Simulation summary

Experimentally, W2Hf (Fd-3m) has a volume of 18.16 Å³/atom (diffraction). When C15 W2Hf is calculated with GGA-PBE, the volume is 18.4 Å³ per atom.